Q: What does PET-OMat-S (machine-learned potential) give for spinel cadmium indate?
A: The lowest optical phonon at the zone centre (negative if imaginary) is 81.73 cm⁻¹.

Q: What does GGA-PBEsol give for Ti3Mo3C2N4 (space group P-3m1) (with the lattice vectors of Hf3Mo3C2N4)?
A: The density of states within about 0.4 eV of the Fermi level is 0.518 states/eV per atom.

Q: What does WC give for L10 NiCo?
A: The volume is 10 Å³/atom.

Q: What does revPBE give for Zr4Al2CN (space group P-3m1) (remark: doubtful: it includes the strain energy of another functional's geometry)?
A: The energy of formation is -0.9 eV/atom.

Q: What does vdW-DF-cx give for CsGeFI2 (space group Pm) (remark: doubtful)?
A: The mean electron mass is 0.21 m_e.

Task: estimate the r2SCAN+rVV10 result for gallium(III) nitride (space group P-6m2).
Answer: calculated band gap 1.7 eV
When GaN (P63mc) is measured, the band gap is 3.39 eV (300 K).

Task: estimate the PET-MAD-S 1.6 (machine-learned potential) result for In2GaP2Sb (space group I4mm).
Answer: volume 22 Å³/atom

Task: estimate the CHGNet 0.3.0+D3(BJ) (machine-learned potential) result for hexagonal cadmium sulphide (remark: without LO-TO splitting).
Answer: top optical phonon 288 cm-1
In experiments on CdS (F-43m), the highest zone-centre phonon is 246 cm⁻¹ (film, 4.1 nm, 100 K, in situ resonant Raman).

Task: estimate the MACE-MPA-0 (machine-learned potential) result for KBaFe4As4 (space group C2/m).
Answer: lowest optical phonon at the zone centre (negative if imaginary) 76.71 cm⁻¹

Task: estimate the PBE+D3(BJ) result for sinoite (disilicon dinitride oxide) (-1.5% isotropic strain within the (001) plane).
Answer: calculated band gap 5.3 eV

Task: estimate the GGA-PBEsol result for sodium niobium oxide (space group Amm2) (remark: doubtful).
Answer: hole mass (harmonic mean over directions) 1.611 m_e

Task: estimate the AM05 result for Mg3CdO4 (space group Pm-3m) (-1.5% isotropic strain within the (111) plane).
Answer: mean electron mass 0.26 m_e

Q: What does GGA-PBE give for L10 NiPd (+1.2% [100]/[001] shear strain)?
A: The net moment is 0.5 μB/atom.

Task: estimate the rVV10 result for WMo3Se2Te6 (space group P3m1) (-0.75% uniaxial strain along [0001]).
Answer: volume 25 Å³/atom

Q: What does r²SCAN give for YAl3O6 (space group R3)?
A: The mean electron mass is 0.47 m_e.

Q: What does GGA-PBEsol give for tantala (space group Cmmm) (remark: without LO-TO splitting)?
A: The top optical phonon is 849 cm-1.

Task: estimate the PET-OMAD-S (machine-learned potential) result for HfTi3Si3Ge (space group Pm) (+1.2% isotropic strain within the (010) plane).
Answer: volume 16 Å³/atom

Q: What does GGA-PBE give for InAl3P2As2 (space group Pmm2) (+1.5% biaxial strain in the (010) plane)?
A: The mean electron mass is 0.33 m_e.

Task: estimate the rVV10 result for AlInAs2 (space group P-3m1) (under an applied pressure of 1 GPa).
Answer: volume 26 Å³/atom

Task: estimate the HSEsol result for ScInN2 (space group R-3m) (-2.4% biaxial strain in (0001), no Poisson relaxation).
Answer: calculated band gap 2.9 eV

Q: What does GGA-PBE give for a 2D slab of gallium(II) sulfide (in-plane uniaxial ε = +1.6%, ⊥ shortest lattice translation, other dimensions kept constant)?
A: The electron affinity is 4.0 eV.

Task: estimate the SevenNet-l3i5+D3(BJ) (machine-learned potential) result for indium(III) oxide (space group R3m).
Answer: lowest optical phonon at the zone centre (negative if imaginary) 87.83 cm⁻¹

Q: What does MACE-MPA-0 (machine-learned potential) give for La2Si3N4O3 (space group P-421m)?
A: The lowest optical phonon at the zone centre (negative if imaginary) is 74.20 cm⁻¹.

Task: estimate the PET-OMAD-S (machine-learned potential) result for NbBSi2 (space group R3m).
Answer: volume 13 Å³/atom

Task: estimate the GGA-PBE result for Pt2CuAl (space group P4/mmm).
Answer: energy of formation -0.7 eV/atom

Task: estimate the GGA-PBE result for TaWCSi (space group R3m) (-1% biaxial strain in the (0001) plane).
Answer: lattice constant a 3.076 Å, lattice constant c 19.87 Å, density 12.39 g/cm³, mean distance to the nearest neighbour 2.279 Å, shortest distance from C to its first shell of neighbours 2.108 Å and longest distance from C to its first shell of neighbours 2.174 Å

Task: estimate the PW91 result for a 2D slab of Nb3S5Se.
Answer: density of states within about 0.2 eV of the Fermi level 0.778 states/eV per atom

Q: What does optB88-vdW give for TiGe2O6 (space group C2) (ε = +3% along [001], all other strain components zero) (remark: doubtful)?
A: The hole mass (harmonic mean over directions) is 4.517 m_e.

Q: What does DFT-LDA give for BeGeP2 (space group R3m)?
A: The energy of formation is -0.2 eV/atom.

Q: What does BLYP+D3 give for Ga2AlSbAs2 (space group Imm2) (remark: doubtful: it includes the strain energy of another functional's geometry)?
A: The energy of formation is -0.4 eV/atom.

Q: What does r²SCAN give for NiCdGa4Bi4 (space group C222)?
A: The density of states within about 0.2 eV of the Fermi level is 0.481 states/eV per atom.

Task: estimate the CHGNet 0.3.0 (machine-learned potential) result for a 2D slab of WSSe (remark: without LO-TO splitting).
Answer: top optical phonon 392 cm-1